Computed values

Q: What does LAK give for PdLi$_{2}$O$_{2}$ (space group Immm) (-1.5% [010] uniaxial strain)?
A: The calculated direct gap E$_{g}$,dir is 2.167 eV.

Q: What does GW (G₀W₀@PBEsol) give for In$_{3}$AlN$_{4}$ (space group P-43m)?
A: The calculated direct gap E$_{g}$,dir is 1.157 eV.

Task: estimate the GW (G₀W₀@PBE) result for LiZnP (space group F-43m).
Answer: calculated direct gap E$_{g}$,dir 2.395 eV

Task: estimate the HSE06@PBE result for BN (space group F-43m) (-4.5% biaxial strain in the (001) plane, other dimensions held).
Answer: calculated direct gap E$_{g}$,dir 10.82 eV
In experiments on BN (hexagonal (layered), P63/mmc), the smallest direct gap is 6.42 eV (film, 300 K, photocurrent excitation spectroscopy).

Q: What does HSE06@PBE give for K2AgBiCl6 (space group Fm-3m)?
A: The calculated direct gap E$_{g}$,dir is 3.906 eV.

Q: What does GW (G₀W₀@PBEsol) give for ZnPbS$_{2}$ (space group P-4m2)?
A: The calculated direct gap E$_{g}$,dir is 2.114 eV.

Q: What does PBE0@PBE give for antifluorite Rb$_{2}$S?
A: The calculated direct gap E$_{g}$,dir is 4.155 eV.

Q: What does HSE06@PBE give for AlBN$_{2}$ (space group P-4m2)?
A: The calculated direct gap E$_{g}$,dir is 4.451 eV.

Task: estimate the DFT-r2SCAN result for PbRb$_{2}$Cl$_{6}$ (space group Fm-3m).
Answer: calculated direct gap E$_{g}$,dir 1.562 eV

Q: What does GW (G₀W₀@PBE) give for antifluorite Li$_{2}$S (-1% [111] uniaxial strain)?
A: The calculated direct gap E$_{g}$,dir is 6.147 eV.

Q: What does PBE0@PBE give for Al$_{2}$InAs$_{2}$Sb (space group I-4m2)?
A: The calculated direct gap E$_{g}$,dir is 2.014 eV.

Task: estimate the LAK result for half-Heusler NiLuSb (space group F-43m).
Answer: calculated direct gap E$_{g}$,dir 1.278 eV

Q: What does GW (G₀W₀@PBE) give for AlN (+1% biaxial strain parallel to (0001))?
A: The calculated direct gap E$_{g}$,dir is 5.716 eV.
When unstrained AlN (wurtzite, P63mc) is measured, the band gap is 6.2 eV (300 K, direct).

Task: estimate the DFT-HSE06 result for HfSiC$_{2}$ (space group P3m1) (lattice fixed to that of TiSiC$_{2}$).
Answer: calculated direct gap E$_{g}$,dir 1.994 eV

Q: What does DFT-PBE give for ScInN$_{2}$ (space group P3m1)?
A: The calculated direct gap E$_{g}$,dir is 1.484 eV.

Q: What does PBEsol+D3(BJ) give for brucite MgH2O2 (space group P-3m1)?
A: The calculated direct gap E$_{g}$,dir is 4.531 eV.

Q: What does DFT (LDA) give for anti-CdCl2-type Cs$_{2}$O (space group R-3m) (pressurized to 1.5 GPa)?
A: The calculated direct gap E$_{g}$,dir is 2.480 eV.
Measurements on Cs2O (R-3m) at ambient pressure find a smallest direct gap of 2.2 eV (powder, 4.2 K, optical absorption).

Task: estimate the GW (G₀W₀@PBEsol) result for galena (PbS) (space group Fm-3m) (at 1 GPa).
Answer: calculated direct gap E$_{g}$,dir 0.537 eV
When PbS (rocksalt, Fm-3m) at ambient pressure is measured, the smallest direct gap is 0.41 eV (300 K, direct).

Q: What does DFT-PBEsol give for hexagonal La$_{2}$O$_{3}$ (space group P-3m1) (+1% axial strain along [11-20] at fixed cross-section)?
A: The calculated direct gap E$_{g}$,dir is 3.874 eV.
When La2O3 (C-form, Ia-3) is measured, the optical gap is 5.6 eV (film, onset of strong absorption, UV absorption edge).

Q: What does HSEsol give for zinc blende CdSe (-1% biaxial strain parallel to (001))?
A: The calculated direct gap E$_{g}$,dir is 1.428 eV.
When unstrained CdSe (zincblende, F-43m) is measured, the band gap is 1.7 eV (300 K).

Task: estimate the PBE0@PBE result for stishovite (SiO$_{2}$).
Answer: calculated direct gap E$_{g}$,dir 8.256 eV
In experiments on it, the optical gap is 8.75 eV (single crystal, 290 K, optical absorption threshold).

Q: What does DFT-PBEsol give for delafossite InCuO$_{2}$ (pressurized to 6 GPa)?
A: The calculated direct gap E$_{g}$,dir is 0.844 eV.

Task: estimate the GW (G₀W₀@PBEsol) result for LiKS (space group P4/nmm).
Answer: calculated direct gap E$_{g}$,dir 4.838 eV

Task: estimate the HSE06@PBE result for InGaN2 (space group P-4m2).
Answer: calculated direct gap E$_{g}$,dir 1.295 eV
As measured, In0.5Ga0.5N (alloy, wurtzite, P63mc) has a band gap of 1.75 eV (film, 295 K, optical absorption).

Q: What does PBE+D3(BJ) give for RbCl (space group Pm-3m)?
A: The calculated direct gap E$_{g}$,dir is 5.039 eV.
Measurements on RbCl (rocksalt, Fm-3m) find a band gap of 8.2 eV (80 K, direct, Γ15(3/2)-Γ1 interband threshold, optical absorption).

Task: estimate the GW (G₀W₀@PBE) result for KSnSb (space group P63mc).
Answer: calculated direct gap E$_{g}$,dir 0.744 eV

Task: estimate the GW (G₀W₀@PBEsol) result for zinc blende AlP (space group F-43m).
Answer: calculated direct gap E$_{g}$,dir 4.169 eV
As measured, it has a smallest direct gap of 3.62 eV (zincblende, 300 K, excitonic gap, photoluminescence).

Q: What does HSE06@PBE give for tetragonal InLiO$_{2}$ (under biaxial strain of +2% in the (001) plane, other dimensions fixed)?
A: The calculated direct gap E$_{g}$,dir is 3.826 eV.

Q: What does GFN1-xTB (tight binding) give for zinc blende SiC (+1% [001] uniaxial strain)?
A: The calculated direct gap E$_{g}$,dir is 3.822 eV.
In the lab, unstrained SiC (3C, F-43m) shows a smallest direct gap of 6.0 eV (298 K).

Task: estimate the HSE06@PBE result for rock-salt LiCl (space group Fm-3m) (+3% biaxial strain in the (110) plane).
Answer: calculated direct gap E$_{g}$,dir 7.354 eV
In experiments on unstrained LiCl (NaCl structure, Fm-3m), the band gap is 9.4 eV.

Q: What does DFT-r2SCAN give for smithsonite (ZnCO$_{3}$) (space group R-3c)?
A: The calculated direct gap E$_{g}$,dir is 5.240 eV.

Task: estimate the HSE06@PBE result for β-Li3N (space group P63/mmc) (-1.5% uniaxial strain along [1-100]).
Answer: calculated direct gap E$_{g}$,dir 3.352 eV